| Crystal | Space group | Theory | Remark | Highest zone-center phonon [cm⁻¹] | measured |
|---|---|---|---|---|---|
| O3-KCrS2 | - | DFT (r2SCAN) | without LO-TO splitting | 335 | - |
| AgMn2SnSe4 | I-42m | r²SCAN+rVV10 | has imaginary modes; without LO-TO splitting | 212 | - |
| RbAgHfTe3 | P21/m | r²SCAN+rVV10 | without LO-TO splitting | 174 | - |
| GeSb | C2/m | r²SCAN+rVV10 | without LO-TO splitting | 278 | - |
| KAl(CO3)(OH)2 | Cmcm | DFT (r2SCAN) | without LO-TO splitting | 3573 | - |
| BaAuAs | P63/mmc | r²SCAN+rVV10 | without LO-TO splitting | 144 | - |
| Ta2Co | I4/mcm | DFT (r2SCAN) | without LO-TO splitting | 327 | - |
| FeSc(AsO4)2 | I-4m2 | r²SCAN+U | without LO-TO splitting | 929 | - |
| Cd3Mn2Te5 | I-4m2 | r²SCAN+rVV10 | without LO-TO splitting | 198 | - |
| SbO2F | Cc | DFT (r2SCAN) | without LO-TO splitting | 894 | - |
| Ba3SrCa2S6 | C2/m | r²SCAN+rVV10 | without LO-TO splitting | 251 | - |
| Rb2AgBrF8 | Immm | DFT (r2SCAN) | without LO-TO splitting | 585 | - |
| Tb2O2Te | I4/mmm | DFT (r2SCAN) | without LO-TO splitting | 520 | - |
| La3MoN5 | I4/mcm | DFT (r2SCAN) | has imaginary modes; without LO-TO splitting | 908 | - |
| Sr4SnTe5 | I4/mmm | r²SCAN+rVV10 | has imaginary modes; without LO-TO splitting | 144 | - |
| BaGe2S5 | Fd-3m | r²SCAN+rVV10 | has imaginary modes; without LO-TO splitting | 468 | - |
| CaMgSn | Pnma | DFT (r2SCAN) | without LO-TO splitting | 251 | - |
| fluorite CeO2 | - | DFT (r2SCAN) | without LO-TO splitting | 435 | highest zone-centre phonon 462 cm⁻¹ (cubic fluorite, powder, Raman spectroscopy) |
| Co2B | I4/mcm | DFT (r2SCAN) | without LO-TO splitting | 527 | - |
| cubic double perovskite Sr2NiWO6 | - | r²SCAN+U | has imaginary modes; without LO-TO splitting | 875 | Sr2NiWO6 (I4/m): highest zone-centre phonon 850 cm⁻¹ (powder, Raman) |
| BaLaMnSe3 | Cmcm | r²SCAN+rVV10 | has imaginary modes; without LO-TO splitting | 220 | - |
| BaSrCa2Sb2O | I4mm | r²SCAN+rVV10 | without LO-TO splitting | 305 | - |
| h-LiBH4 | - | DFT (r2SCAN) | has imaginary modes; without LO-TO splitting | 2559 | - |
| TiCl4 | P21/c | r²SCAN+rVV10 | without LO-TO splitting | 509 | - |
| Mn3(BO3)2 | Pnnm | r²SCAN+U | without LO-TO splitting | 1276 | - |
| Ag6AlF12 | R-3 | DFT (r2SCAN) | without LO-TO splitting | 553 | - |
| Ba2CaPd3O6 | Fmmm | DFT (r2SCAN) | without LO-TO splitting | 576 | - |
| Ag2HgSnSe3S | Cm | r²SCAN+rVV10 | has imaginary modes; without LO-TO splitting | 323 | - |
| VSe3 | P21/m | r²SCAN+rVV10 | without LO-TO splitting | 342 | - |
| MgVO3 | Pnma | r²SCAN+U | without LO-TO splitting | 759 | - |
| Ba8CaB6N12 | Pm-3m | DFT (r2SCAN) | has imaginary modes; without LO-TO splitting | 1726 | - |
| Ag5CuF8 | R3m | DFT (r2SCAN) | has imaginary modes; without LO-TO splitting | 485 | - |